LBO (LiB3O5) (Pna21) by rev-vdW-DF2 → unit cell dimension a 8.387 Å, b-axis length 7.373 Å, c-axis length 5.220 Å [lab value: a = 8.439, b = 7.372, c = 5.195 Å (123 K, diffraction, on the paper's own axes)]
L21 GaTiNi<sub>2</sub> by r2SCAN meta-GGA → unit cell dimension a 5.844 Å [lab value: a = 5.88 Å (diffraction)]